r2SCANh run on Cr3Ir (Pm-3n) finished: magnetic moment per atom = 0.07 μB per atom
r2SCAN+rVV10 run on trirutile NiTa2O6 (remark: in its own antiferromagnetic order) finished: magnetic moment per atom = 0.00 μB per atom
MS2 run on Cr2AlC MAX phase (P63/mmc) (remark: in its own antiferromagnetic order) finished: magnetic moment per atom = 0.00 μB per atom
BEEF-vdW run on VCo3 intermetallic (P63/mmc) finished: magnetic moment per atom = 0.46 μB per atom
PBE+D3 run on MnNi intermetallic (P4/mmm) (remark: in its own antiferromagnetic order) finished: magnetic moment per atom = 0.00 μB per atom
DFT (PBE) run on YNi2B2C (I4/mmm) finished: magnetic moment per atom = 0.00 μB per atom
BLYP run on cobalt bromide CoBr2 (P-3m1) (remark: it relaxed far from the starting structure; in its own antiferromagnetic order) finished: magnetic moment per atom = 0.00 μB per atom
hybrid DFT (HSE06) run on rock-salt CrN (Fm-3m) (remark: in its own antiferromagnetic order) finished: magnetic moment per atom = 0.00 μB per atom
DFT (r2SCAN) run on ilmenite (FeTiO3) finished: magnetic moment per atom = 0.80 μB per atom
HSE06+D3 run on orthoferrite SmFeO3 (Pnma) (remark: in its own antiferromagnetic order; 4f moments left out) finished: magnetic moment per atom = 0.00 μB per atom [experimental value: saturation moment per atom = 0.0082 μB (orthoferrite, in a saturating field, weak ferromagnetic moment of canted antiferromagnet)]
DFT-LDA run on monoclinic CuO finished: magnetic moment per atom = 0.00 μB per atom
B3LYP run on tetragonal Nb5Ge3 finished: magnetic moment per atom = 0.00 μB per atom
RPBE run on rocksalt EuS finished: magnetic moment per atom = 3.50 μB per atom [experimental value: saturation moment per atom = 3.44 μB (NaCl type, 0 K)]
DFT (PBEsol) run on K2EuSiSe5 (P21/c) (remark: in its own antiferromagnetic order) finished: magnetic moment per atom = 0.00 μB per atom
r2SCAN+rVV10 run on LiCrGe2O6 pyroxene (remark: in its own antiferromagnetic order) finished: magnetic moment per atom = 0.00 μB per atom
MS2 run on nickel molybdenum oxide Ni2Mo3O8 (P63mc) finished: magnetic moment per atom = 0.00 μB per atom
BLYP run on Cr2GaC (P63/mmc) (remark: in its own antiferromagnetic order) finished: magnetic moment per atom = 0.00 μB per atom
DFT (PBEsol) run on KEuPSe4 (P21/m) finished: magnetic moment per atom = 0.98 μB per atom
AM05 run on CeAl2 intermetallic (Fd-3m) finished: magnetic moment per atom = 0.26 μB per atom
revPBE run on 9R-BaRuO3 (R-3m) finished: magnetic moment per atom = 0.00 μB per atom [experimental value: BaRuO3 (3C cubic perovskite, Pm-3m): saturation moment per atom = 0.16 μB]
RPBE run on Ti2Ga (P63/mmc) finished: magnetic moment per atom = 0.00 μB per atom
PBE0 run on FeTe2O5Br (P21/c) finished: magnetic moment per atom = 0.00 μB per atom
rev-vdW-DF2 run on TiFe intermetallic (Pm-3m) finished: magnetic moment per atom = 0.00 μB per atom
B3LYP run on CsCl-type YRh finished: magnetic moment per atom = 0.00 μB per atom